CeRhIn (P-62m, no. 189) (+1.5% biaxial strain parallel to (0001)) was studied in PBEsol, where its cell volume per atom equals 21.3 Å³ per atom.
Within r²SCAN, Fe4Co2PdNi3 (Amm2, no. 38) is found to have a formation enthalpy of -0.06 eV/atom.
In the lab, Sr2SnO4 (Cmce) shows an optical gap of 4.6 eV (roughly, at an unstated temperature, by optical absorption). Sr2SnO4 (Cmce, no. 64) was studied in B3PW91, where its calculated E_g equals 4.87 eV.
Ti5Pt (Cmmm, no. 65) (+3% strain along [010], no Poisson relaxation) was studied in v2-sregTM, where its near-Fermi-level density of states (DOS, window half-width ≈ 0.2 eV) equals 1.189 states/eV per atom.
VRu2MoN4 (P3m1, no. 156) was studied in r²SCAN, where its a equals 2.805 angstrom, its lattice constant c equals 11.47 angstrom, its ρ equals 8.603 g/cm^3 and its ⟨d_NN⟩ equals 2.039 angstrom.
Ba2MnPtN (P4/mmm) (at 4 GPa) was studied in LDA, where its magnetic moment per atom equals 0.00 Bohr magnetons per atom.
Within AM05, Hg2SiTe4 (I-42m) is found to have an elastic tensor component C33 of 34.56 GPa, an elastic tensor component C44 of 20.99 GPa, a Poisson's ratio ν_H in the Hill approximation of 0.281, a speed of sound (longitudinal, polycrystalline) of 2.607 km s⁻¹, a transverse sound velocity v_t of the polycrystalline aggregate of 1.438 km s⁻¹ and a Debye temperature derived from elastic moduli of 147.1 K.
Dy2RePt3Si4 (P-4m2, no. 115) was studied in PBEsol, where its magnetic moment per atom equals 0.95 Bohr magnetons per atom.
Within r²SCAN, Pb2SnHg2Se5 (R3m) is found to have a ρ of 8.305 g/cm^3, a ⟨d_NN⟩ of 2.954 angstrom, an a of 4.233 angstrom, a lattice constant c of 51.39 angstrom and an average Se-site bond length (6 nearest neighbors) of 2.986 angstrom.
Within HSE06, ZnIrF6 (P-31c, no. 163) is found to have a magnetic moment per atom of 0.12 Bohr magnetons per atom.
Within r²SCAN, W2Ag (Fmmm) is found to have a ρ of 16.08 g/cm^3, a ⟨d_NN⟩ of 2.714 angstrom, an a of 3.182 angstrom, a lattice parameter b of 4.404 angstrom, a lattice constant c of 14.02 angstrom and an average W-site bond length (14 nearest neighbors) of 2.941 angstrom.
Within PET-OMAD-S (machine-learned potential), ordered Hf0.5Zr0.5SiC2 (P3m1, no. 156) (+3% biaxial strain parallel to (0001)) is found to have an E_strained − E_unstrained of 22.11 meV per atom and a ⟨σ_∥⟩ (tension positive) of 8.544 GPa.
In2Ga5P7 (R3m, no. 160) was studied in HSE06, where its calculated smallest direct gap equals 1.771 eV.
Within PBEsol, KBaAs (F-43m, no. 216) (remark: doubtful) is found to have a mean high-frequency relative permittivity of 6.320 and a directionally averaged long-wavelength refractive index of 2.514.
Within PBEsol, LiLuNiGe (F-43m) (on the lattice of LiLuNiSi) is found to have a direction-averaged hole mass m_h (harmonic mean) of 0.316 m₀ and a largest single-site spin moment (m_max) of 0.000 μB.
Within BEEF-vdW, LaPd4Al2 (I4/mmm, no. 139) is found to have a formation enthalpy of -0.83 eV/atom.
Within PET-OMat-S (machine-learned potential), PbSi7C2 (Imm2, no. 44) is found to have a formation enthalpy of 0.33 eV/atom.
Within r²SCAN, IrCuN4 (Cmmm, no. 65) is found to have a ρ of 8.502 g/cm^3, a ⟨d_NN⟩ of 1.895 angstrom, an a of 6.300 angstrom, a lattice parameter b of 6.314 angstrom, a lattice constant c of 3.062 angstrom and an average N-site bond length (3 nearest neighbors) of 1.953 angstrom.
ordered Mg0.25Cd0.25Hg0.5S (P4mm, no. 99) was studied in PBEsol+D3(BJ) (remark: doubtful: it includes the strain energy of another functional's geometry), where its formation enthalpy equals -0.63 eV/atom.
Within r²SCAN, V3GaC (Pm-3m, no. 221) (in the unit cell of Ti3GaC) is found to have a magnetic moment per atom of 0.91 Bohr magnetons per atom.
Pt3ZnPbSb (Cm) was studied in SevenNet-l3i5 (machine-learned potential), where its cell volume per atom equals 20.4 Å³ per atom.
In the lab, MnNi2Sb (Fm-3m) shows a saturation moment per atom of 0.825 μB. MnNi2Sb (P4/mmm) was studied in PBEsol (remark: doubtful: it relaxed to a cell whose proportions differ from the given one's by over 8%), where its magnetic moment per atom equals 0.00 Bohr magnetons per atom.
Fe2Pd9Bi (I4/mmm, no. 139) (pressurized to 2.5 GPa) was studied in SevenNet-0 (machine-learned potential) (remark: not the ground state), where its cell volume per atom equals 15.6 Å³ per atom.
BiSbSe3 (P21/m, no. 11) was studied in PBE0, where its calculated smallest direct gap equals 1.459 eV.